Calculated properties

1. AlB₃N₄ (P4̄3m, No. 215), +3.38% [110]/[001] shear strain: MACE-MPA-0 (machine-learned potential) strain-induced change in total energy 6.494 meV atom⁻¹, shearing stress 8.717 GPa
2. antifluorite Li₂S, +4.5% [110]/[001] shear strain: HSE06 hybrid DFT calculated electronic band gap 4.26 eV
3. antifluorite Na₂Te: DFT (PBEsol) electron effective mass 0.21 mₑ
4. ScAuC (P63mc): LAK hole effective mass (harmonic mean over directions) 0.396 mₑ
5. NaCl-type RbI, external pressure of 1 GPa: PET-OMAD-S (machine-learned potential) (remark: without LO-TO splitting) highest Γ-point phonon frequency 85 cm⁻¹ [observed: RbI (Fm-3m): highest zone-centre phonon 76 cm⁻¹ (film, far-infrared transmission)]
6. NiB (Cmcm): DFT-LDA average volume per atom 7.7 Å3/atom [observed: volume 8.02 Å³/atom (diffraction)]
7. Al₂GaN₃ (I4/mmm, No. 139), uniaxial strain ε = +3% along [100]: DFT (PBE) calculated electronic band gap 2.36 eV [observed: Al2GaN3 (alloy, P63mc): band gap 4.87 eV (film, optical transmittance and reflectance)]
8. α-Ca, +1% biaxial strain parallel to (111): DFT (PBEsol) electrical resistivity at 300 K 9.2 μΩ cm [observed: unstrained Ca (fcc, Fm-3m): resistivity 3.43 μΩ cm]
9. W₂TaMo (P4/mmm, No. 123): PET-OMAD-S (machine-learned potential) ΔE_f -0.06 eV per atom
10. Ti (P6/mmm), -1% biaxial strain in the (0001) plane: GFN1-xTB (tight binding) strain-induced change in total energy 2.304 meV atom⁻¹, mean biaxial stress (tension positive) -3.285 GPa
11. CuIrW₂ (Pmm2, No. 25): DFT (PBEsol) Hill-averaged Poisson ratio 0.326, longitudinal sound speed in the polycrystalline material 5.076 km s⁻¹, aggregate shear-wave velocity V_S 2.581 km s⁻¹, Θ_D (elastic) 355.7 K
12. half-Heusler MgLiAs: LDA+SOC average volume per atom 18.8 Å3/atom
13. B1 SrS: DFT (PBEsol) average volume per atom 26.7 Å3/atom [observed: volume 27.27 Å³/atom (diffraction)]
14. HfTaC₂ (P4/mmm, No. 123): PET-MAD-S 1.6 (machine-learned potential) average volume per atom 11.7 Å3/atom
15. antifluorite Li₂Se, uniaxial strain ε = -2% along [111]: DFT (PBE) average volume per atom 18.0 Å3/atom [observed: unstrained Li2Se (Fm-3m): volume 18.05 Å³/atom (diffraction)]
16. cubic Na3SbSe4 (I-43m), +1.5% biaxial strain in the (001) plane, other dimensions held: r2SCAN meta-GGA strain-induced change in total energy 2.081 meV atom⁻¹, mean biaxial stress (tension positive) 0.752 GPa
17. AlB2-type NbB₂, external pressure of 4 GPa: r2SCAN meta-GGA D(E) averaged from about 0.2 eV below to about 0.2 eV above E_F 0.329 states/eV per atom, Fermi velocity averaged over the Fermi surface 8.558 10⁵ m/s, directionally averaged bare plasma frequency 8.714 eV, in-plane Drude plasma frequency 8.564 eV, Drude ħω_p (c-axis component) 9.007 eV, direction-averaged ρλ 5.995 10⁻¹⁶ Ω m²
18. AlRh₃Y (Pm3̄m, No. 221): PET-OMAD-S (machine-learned potential) lowest zone-center optical phonon frequency (negative if imaginary) -103.2 cm⁻¹
19. CaCP₂ (R3̄m, No. 166): DFT-LDA lowest zone-center optical phonon frequency (negative if imaginary) 144.8 cm⁻¹
20. NaN₃ (R3̄m, No. 166), uniaxial strain ε = +1% along [112̄0]: r2SCAN meta-GGA (remark: doubtful: the cell may not be fully relaxed) electron effective mass 1.37 mₑ
21. GaBPSb (P3m1, No. 156): r2SCAN meta-GGA average volume per atom 19.2 Å3/atom
22. Al4As3P (P-43m): PET-OMAD-S (machine-learned potential) average volume per atom 22.2 Å3/atom
23. theta-TaN (P-6m2): r2SCAN meta-GGA ΔE_f -1.33 eV per atom [observed: TaN (hexagonal): formation enthalpy -251 kJ/mol (298 K)]
24. alpha-Zr, -1% biaxial strain parallel to (0001): DFT (PBEsol) average volume per atom 22.2 Å3/atom [observed: unstrained Zr (P63/mmc): volume 23.28 Å³/atom (diffraction)]
25. zincblende AlAs, uniaxial strain ε = -1% along [001]: GW (G₀W₀@PBE) calculated minimum direct band gap 2.945 eV [observed: unstrained AlAs (zincblende, F-43m): smallest direct gap 3.0 eV]
26. B2 PdCu (Pm-3m): DFT (PBE) Fermi velocity averaged over the Fermi surface 3.729 10⁵ m/s, isotropic shear modulus μ (Hill approximation) 45.70 GPa, polycrystalline Young's modulus (Hill) 124.8 GPa, second-order elastic constant C11 175.5 GPa, second-order elastic constant C12 143.2 GPa, second-order elastic constant C44 88.62 GPa
27. Al₂MgO₄ spinel, under biaxial strain of -4.5% in the (001) plane, other dimensions fixed: DFT (PBEsol) strain-induced change in total energy 57.13 meV atom⁻¹, mean biaxial stress (tension positive) -22.91 GPa
28. Tl₃Ca (Pm3̄m, No. 221): DFT (PBEsol) second-order elastic constant C44 20.92 GPa, Hill-averaged Poisson ratio 0.323, longitudinal sound speed in the polycrystalline material 2.449 km s⁻¹, aggregate shear-wave velocity V_S 1.253 km s⁻¹, Θ_D (elastic) 139.3 K
29. half-Heusler SnNiHf (F4̄3m, No. 216): DFT (PBEsol) longitudinal sound speed in the polycrystalline material 4.853 km s⁻¹, aggregate shear-wave velocity V_S 2.801 km s⁻¹, Θ_D (elastic) 351.3 K
30. baddeleyite (ZrO₂), external pressure of 3 GPa: DFT (PBEsol) bulk modulus 170 GPa [observed: ZrO2 (P21/c) at ambient pressure: bulk modulus 187 GPa (single crystal, average of single-crystal elastic constants from Brillouin scattering)]
31. PbF₂ (Fm3̄m, No. 225), external pressure of 20 GPa: DFT (PBEsol) Hill-averaged Poisson ratio 0.450, longitudinal sound speed in the polycrystalline material 4.434 km s⁻¹, aggregate shear-wave velocity V_S 1.340 km s⁻¹, Θ_D (elastic) 187.1 K [observed: PbF2 (fluorite, Fm-3m) at ambient pressure: longitudinal speed of sound 3.407 km/s (single crystal, 298 K, Hill average of single-crystal constants, resonance), transverse speed of sound 1.717 km/s (single crystal, 300 K, Hill average of single-crystal constants, ultrasonic pulse), Debye temperature 218.8 K (single crystal, 298 K, from elastic constants, from Hill average velocities, resonance); PbF2 (β, Fm-3m) at ambient pressure: Poisson's ratio 0.33]
32. LiI (Fm3̄m, No. 225), under biaxial strain of +1.5% in the (001) plane, other dimensions fixed: DFT (PBEsol) (remark: doubtful) hole effective mass (harmonic mean over directions) 0.666 mₑ